Computed values

Task: estimate the PBE result for PtPd2TiSi4 (Pm).
Answer: volume 15.2 Å³/atom

Q: What does PBE give for ErHf4Fe5Sn5 (R3m)?
A: The volume is 20.5 Å³/atom.

Task: estimate the MACE-MPA-0 (machine-learned potential) result for Ti₂CoNi₃Si₆ (Amm2) (uniaxial strain ∥ [001]: +2%) (remark: doubtful: it relaxed to a cell whose proportions differ from the given one's by over 8%).
Answer: volume 13.8 Å³/atom

Q: What does MACE-MPA-0 (machine-learned potential) give for Cd₄Hg₂STe₅ (P3m1) (uniaxial strain ∥ [0001]: -2%)?
A: The volume is 34.9 Å³/atom.

Task: estimate the PET-MAD-S 1.6 (machine-learned potential) result for MgZnO₂ (Pmn2₁) (uniaxial strain ∥ [001]: -1.6%).
Answer: volume 11.8 Å³/atom

Q: What does PBEsol give for LaYAl₂O₆ (I4̄2m) (uniaxial strain ∥ [001]: -0.5%)?
A: The volume is 10.4 Å³/atom.

Q: What does PBEsol give for CoNi₂Cu (I4̄m2)?
A: The volume is 10.6 Å³/atom.

Task: estimate the SevenNet-0 (machine-learned potential) result for Mo₂Ru₃ (P3̄m1) (5 GPa).
Answer: volume 14.6 Å³/atom

Q: What does PET-MAD-S 1.6 (machine-learned potential) give for InGa₄AlN₆ (P3m1)?
A: The volume is 11.9 Å³/atom.

Q: What does rev-vdW-DF2 give for rutile titanium dioxide?
A: The volume is 10.5 Å³/atom.
In the lab, it shows a volume of 10.39 Å³/atom (300 K, diffraction).

Task: estimate the PBEsol result for B35 iron germanide (antiferromagnetic order between adjacent (0001) planes).
Answer: volume 13.8 Å³/atom
When FeGe (P213) is measured, the volume is 12.89 Å³/atom (diffraction).

Task: estimate the SevenNet-0 (machine-learned potential) result for hcp silver (P6₃/mmc).
Answer: volume 18.1 Å³/atom
As measured, it has a volume of 17.81 Å³/atom (diffraction).

Task: estimate the SevenNet-0 (machine-learned potential) result for TiRu (Pm3̄m) (3 GPa).
Answer: volume 14.5 Å³/atom
Experiment gives TiRu (Pm-3m) at ambient pressure a volume of 14.47 Å³/atom (diffraction).

Task: estimate the PBE result for NaMoO₂ (R3̄m) (+1.2% biaxial strain parallel to (0001)).
Answer: volume 10.7 Å³/atom

Q: What does PBEsol give for Ge₁₃Sn₃ (Cm)?
A: The volume is 24.9 Å³/atom.

Task: estimate the LDA result for ordered inverse spinel magnesium orthotitanate (-1.5% biaxial strain parallel to (001)).
Answer: volume 10.3 Å³/atom